AlN (aluminum nitride) [Fm3̄m], -1.5% biaxial strain in the (111) plane; HSE06; calculated smallest direct gap: 7.658 eV [experimental value: AlN (F-43m): smallest direct gap = 5.93 eV (film, spectroscopic ellipsometry)]
Be₂SSe [P4̄m2], +1.6% uniaxial strain along [110], other dimensions held; WC; calculated smallest direct gap: 2.576 eV
Ag2SiSe3 [Cmc21]; DD-r2SCANH; calculated smallest direct gap: 2.003 eV
Al4SbP3 [P21]; LDA; calculated smallest direct gap: 0.513 eV
hexagonal barium bromide [P6̄2m], -1.5% uniaxial strain along [1-100]; PBE0; calculated smallest direct gap: 5.705 eV
Ba₅Ta₄O₁₅ [P3̄m1]; r²SCAN; calculated smallest direct gap: 3.646 eV
Lu₂YAlO₆ [R3̄]; DD-r2SCANH; calculated smallest direct gap: 6.647 eV
NaLiAg₂HfS₄ [P4̄2m], +2% biaxial strain in the (001) plane; DSH; calculated smallest direct gap: 4.795 eV
Pb₃SnSeTe₃ [P4/mmm]; HSEsol (remark: doubtful: the gap is so narrow that the bands may be crossed or inverted); calculated smallest direct gap: 0.024 eV
Ca₂CdIBr₅ [Cm], +1.2% uniaxial strain along [010]; rev-vdW-DF2; calculated smallest direct gap: 2.747 eV
SnSi3 [P3m1], -3% uniaxial strain along [0001]; evGW@r2SCAN; calculated smallest direct gap: 0.643 eV
SrZnOS [P63mc]; HSE06; calculated smallest direct gap: 3.815 eV
RbInS₂ [I4̄m2], on the lattice of KInS2; mBJ; calculated smallest direct gap: 3.115 eV
SnCl3Br [Pmn21], at 3 GPa; rVV10; calculated smallest direct gap: 2.014 eV
Ba₂Ca₂O₂SeTe [P3m1]; r2SCAN+D3(BJ); calculated smallest direct gap: 2.644 eV
B₃N₂P [I4̄m2], -1.6% uniaxial strain along [110]; HSE06; calculated smallest direct gap: 2.561 eV